In6PAs5 [Pm, #6]
functional: hybrid DFT (HSE06)
calculated bandgap: 0.53 eV

AgAu2Sn [Pmm2, #25], +2.4% uniaxial strain along [010]
functional: DFT (LDA)
calculated bandgap: 0.00 eV

HfS3, sheet, +1.6% biaxial strain in its plane
functional: GLLB-SC
calculated bandgap: 2.26 eV

Rb2K3Cl5 [C2/m, #12], +2% biaxial strain in the (001) plane
functional: PBE0@PBE
calculated bandgap: 7.12 eV

CsY2CAs [P4mm]
functional: HSE06@PBE
calculated bandgap: 1.16 eV

MnZn4 [Im-3m], +2% uniaxial strain along [001]
functional: DFT-PBEsol
remark: not the ground state
calculated bandgap: 0.00 eV

Si2GeO6 [C222], +1% biaxial strain in the (001) plane
functional: HSE06@PBE
calculated bandgap: 6.63 eV

wurtzite SiGe [P63mc]
functional: DFT-PBEsol
calculated bandgap: 0.35 eV
expt.: Si0.5Ge0.5 (alloy, amorphous): optical gap 1.43 eV (film, hydrogenated a-Si,Ge:H, about 50 at.% Ge, magnetron sputtered, Tauc plot)

PtNiGe2 [Pmn21, #31]
functional: MS2
calculated bandgap: 0.00 eV

rock salt MgSe, +2.4% biaxial strain in the (111) plane
functional: DFT-PBE
calculated bandgap: 1.48 eV
expt.: unstrained MgSe (zincblende, F-43m): band gap 4.0 eV

Heusler LaAg2In, +3% biaxial strain in the (110) plane, other dimensions held
functional: DFT (r2SCAN)
calculated bandgap: 0.00 eV

wurtzite BeO, +0.8% biaxial strain in the (10-10) plane
functional: DFT-PBEsol
calculated bandgap: 7.33 eV
expt.: unstrained BeO (wurtzite, P63mc): band gap 10.6 eV

InPtZn [Imma, #74], +2.4% uniaxial strain along [001], other dimensions held
functional: DFT-PBEsol
calculated bandgap: 0.00 eV

In4TeSe2S [Cm, #8]
functional: PBE0@PBE
calculated bandgap: 1.35 eV

GeSiO4 [P21/c, #14]
functional: DFT (LDA)
calculated bandgap: 2.75 eV

GeSe2 [Ibam, #72]
functional: HSE06@PBE
calculated bandgap: 1.73 eV
expt.: GeSe2 (amorphous, glass): optical gap 2.24 eV (approximate)

ScAlN2 [P3m1, #156]
functional: HSEsol
calculated bandgap: 4.50 eV

ZrO2 [P42/nmc], at 3 GPa
functional: HSE03
calculated bandgap: 5.45 eV
expt.: ZrO2 (tetragonal, P42/nmc) at ambient pressure: band gap 5.8 eV

PbCl2-type BaF2
functional: HSE06@PBE
calculated bandgap: 9.01 eV
expt.: BaF2 (Fm-3m): band gap 10.6 eV (probably a direct gap, at 298 K, by two-photon absorption)

Sc2InGaO6 [R3, #146], +3% uniaxial strain along [1-100]
functional: HSE03
calculated bandgap: 4.57 eV

cubic BaZrO3 [Pm-3m], at 3 GPa
functional: DFT (LDA)
calculated bandgap: 3.21 eV
expt.: BaZrO3 (cubic perovskite, Pm-3m) at ambient pressure: band gap 5.33 eV

Mg2SSe [P4/mmm, #123], -0.75% uniaxial strain along [110]
functional: DFT (r2SCAN)
calculated bandgap: 2.80 eV

SnZnSSe, sheet, on the lattice of SnCdSSe
functional: DFT-PBEsol
calculated bandgap: 0.53 eV

HfTi3Si4 [Pm, #6], +3% uniaxial strain along [010], other dimensions held
functional: revPBE
calculated bandgap: 0.00 eV